DFT results

## ordered In₀.₆Ga₀.₄Sb in C2/m
DFT-PBEsol results
mean atomic volume: 25.7 Å³ per atom

## MnFe₃PtNi in Pm
DFT-PBEsol results
mean atomic volume: 11.6 Å³ per atom

## Pb2SnSSe2 in Imm2
PET-OMat-S (machine-learned potential) results
mean atomic volume: 28.4 Å³ per atom

## Li₃NbS₂Se₂ in Cc
DFT-PBEsol results
mean atomic volume: 28.7 Å³ per atom

## ordered Ga₀.₅Al₀.₅Sb₀.₆₂₅As₀.₃₇₅ in P3m1
optPBE-vdW results
mean atomic volume: 27.9 Å³ per atom

## CaCu₂O₃ in Pmmn, +0.5% biaxial strain in the (001) plane
DFT (r2SCAN) results
mean atomic volume: 12.2 Å³ per atom

## tin monoselenide (SnSe) in I4/m, +1.6% biaxial strain in the (001) plane
PET-OMat-S (machine-learned potential) results
mean atomic volume: 36.8 Å³ per atom
experiment: unstrained SnSe (Fm-3m): volume = 27.27 Å³/atom (diffraction)

## krypton (Kr) in Im3̄m
r2SCAN+D3(BJ) results
mean atomic volume: 47.4 Å³ per atom

## GeCl₂Br₂ in C2/c
PET-OMat-S+D3(BJ) (machine-learned potential) results
mean atomic volume: 32.5 Å³ per atom

## Bi3Sb2Se2 in C2/m
DFT (r2SCAN) results
mean atomic volume: 32.4 Å³ per atom

## UAu₂Si₂ in P4/nmm
DFT (r2SCAN) results
remark: not the ground state
mean atomic volume: 18.8 Å³ per atom

## Cu4SnGeTe6 in Cm, +1% uniaxial strain along [010]
PET-OMat-S (machine-learned potential) results
mean atomic volume: 28.6 Å³ per atom